We ran DFT (PBEsol) on YbB6 (Pm-3m) and found that its average volume per atom is 9.8 Å³ per atom. When Ti2GeC MAX phase (P63/mmc) is calculated with revPBE, the compressional wave velocity vp is 7.21 km/s, the shear wave velocity is 4.33 km/s and the ΘD is 596 K. Measurements on Ti2GeC (P63/mmc) find a Debye temperature of 625 K (211 MAX phase, calorimetric). When CeIr2 (Fd-3m) is calculated with r2SCAN-L, the magnetic moment is 0.00 Bohr magnetons per atom. We ran optB86b-vdW on GdPd3 (Pm-3m) and found that its ΔHf is -0.87 eV/atom. Measurements on GdPd3 (Pm-3m) find a formation enthalpy of -319 kJ/mol (powder, direct synthesis calorimetry). When delafossite CuAlO2 (R-3m) (on the r2SCAN structure) is calculated with r2SCAN with independent particles and r2SCAN's gap, at long wavelengths, the optical refractive index is 2.30 and the birefringence Δn is 0.371. When MgCu2-type YFe2 is calculated with vdW-DF-cx, the ΔHf is -0.09 eV/atom. When filled skutterudite CaFe4Sb12 is calculated with DFT-LDA, the spin moment of iron is 0.45 Bohr magnetons. When CeS (Fm-3m) is calculated with vdW-DF2, the a-axis length is 5.967 Å. Experiment gives it a = 5.79 Å (cubic). We ran LAK on zinc-blende CdS (F-43m) and found that its bulk modulus B is 58 GPa. As measured, CdS (hexagonal, P63mc) has a bulk modulus of 59 GPa (293 K, polycrystal average from single-crystal data). When CaIrO3 (Cmcm) is calculated with PBE+D3, the spin moment of iridium is 0.31 Bohr magnetons. When PbCuAsS3 (Pmn21) is calculated with r2SCAN meta-GGA, the average volume per atom is 23.2 Å³ per atom. Experimentally, PbCuAsS3 (Pmn21) has a volume of 22.44 Å³/atom (diffraction). When Bi-I is calculated with rVV10, the elastic stiffness constant C33 is 36.5 GPa, the elastic stiffness constant C44 is 12.1 GPa and the elastic stiffness constant C66 is 23.5 GPa. Experiment gives it a C33 of 38.2 GPa (single crystal, 298 K, adiabatic), a C44 of 11.5 GPa (trigonal, single crystal, 298 K) and a C66 of 19.4 GPa (at 290 K, by ultrasonic pulse echo overlap, on a single crystal).